Computed values

HSE06 run on hexagonal CoAl6Ge2 [P-62m], (10-10)-oriented surface, 23.0 Å thick film (remark: doubtful: it includes the strain energy of another functional's geometry) finished: surface energy = 0.82 J/m2
r²SCAN run on Ruddlesden-Popper Ba2ZrO4 [I4/mmm], (100)-oriented surface, 10.4 Å thick film finished: surface energy = 0.98 J/m2
GGA-PBEsol run on tetragonal NbWMo3 [I4mm] finished: volume = 15.8 Å³/atom
HSE06 run on tetragonal BaSrGa2Al2 [P4mm], neutral gallium vacancy (site 1 of 2), 24-atom supercell, elemental reference states (remark: doubtful: it includes the strain energy of another functional's geometry) finished: formation energy = 2.13 eV
r²SCAN run on Ti8Al2CN5 [P-3m1], O substituting for N (site 3 of 3), 20% O finished: lattice constant a = 2.995 Å, lattice constant c = 23.50 Å, mean distance from the doped site to its 6 nearest neighbours = 2.201 Å, change in volume per atom = 0.538 %
PBEsol+SOC run on rhombohedral NaDySe2 [R-3m], (11-20)-oriented surface, 4.1 Å thick film finished: surface energy = 0.63 J/m2
HSE06+D3(BJ) run on Ge3As2P [C2/m], sheet, 1 layer finished: electron affinity = 3.56 eV
rev-vdW-DF2 run on BiSeBr [P63mc], sheet, 4 layers (remark: doubtful: two programs disagree under rev-vdW-DF2) finished: calculated smallest direct gap = 0.677 eV; vs observed: BiSeBr (Pnma): smallest direct gap 1.54 eV (film, room-temperature photoluminescence peak)
r²SCAN run on BaPt4Pd8 [C2/m], neutral Ar interstitial, 26-atom cell, from the pure elements finished: formation energy = 4.16 eV
LDA run on tetragonal WIr [P4/mmm], (110)-oriented surface, 9.7 Å thick film (remark: doubtful: it includes the strain energy of another functional's geometry) finished: surface energy = 3.97 J/m2
GGA-PBEsol run on orthorhombic ZrNbBi [Fmmm] finished: volume = 21.8 Å³/atom
GGA-PBEsol run on Y2CuGe6 [Amm2], (010) surface, 4.0 Å film finished: work function = 4.50 eV
r²SCAN+rVV10 run on MgNiSi [Pnma], (010) surface, 4.0 Å film finished: surface energy = 1.56 J/m2
GGA-PBEsol run on ScIn4N5, (100)-oriented film, ~7 Å thick ({310} of the parent cubic lattice), outermost In replaced by Ga finished: mean distance to the nearest neighbour = 2.095 Å, height between the outermost atoms = 7.420 Å, distance from a replaced site to the nearest atom of the rest of the film = 1.997 Å
r²SCANh run on orthorhombic Zr2TiGeO8 [Cmm2] finished: calculated widest gap near the Fermi level = 3.496 eV, calculated gap between filled and empty levels = 3.496 eV
GAM run on triclinic Ge4Zn2O4Br3Cl [P1] (remark: doubtful: it includes the strain energy of another functional's geometry) finished: energy of mixing from Ge2ZnO2Cl2 and Ge2ZnO2Br2 in the C2/m structure = 0.983 meV/atom
GGA-PBEsol run on monoclinic AgInZrTe3 [P2_1/m] finished: shortest distance between two atoms = 2.740 Å
PET-OMat-S (machine-learned potential) run on monoclinic Ni5O8 [C2/m] (remark: not the ground state) finished: volume = 9.8 Å³/atom
r²SCAN run on Sc2ZrO [Cmmm] finished: elastic Debye temperature = 452.6 K
LDA run on CrNi3S4 [P-43m], neutral B interstitial, 32-atom cell finished: density of states within about 0.4 eV of the Fermi level = 0.684 states/eV per atom, net spin moment of the cell = 0.000 μB, largest spin moment on one atom = 0.000 μB
PET-MAD-S 1.6 (machine-learned potential) run on HfZrNbS6 [P312], sheet, 1 layer (remark: doubtful: it includes the strain energy of another functional's geometry) finished: formation energy = -1.57 eV/atom
r²SCAN run on orthorhombic HfNb2TiO8 [Cmm2], (010)-oriented surface, 10.1 Å thick film (remark: doubtful: the cells may differ in a second way, such as a distortion that only some of them made, so their differences needn't come from the stated change) finished: surface energy = 0.88 J/m2
r²SCAN+SOC run on trigonal La3In2Ga [P-3m1], (10-10)-oriented surface, 4.7 Å thick film (remark: doubtful: it includes the strain energy of another functional's geometry) finished: surface energy = 0.89 J/m2
SG4 run on hexagonal Hf3Zr7Ga3Sb3 [P-62m], neutral zirconium-on-hafnium antisite, calculated in a cell of 32 atoms finished: density of states within about 0.4 eV of the Fermi level = 0.619 states/eV per atom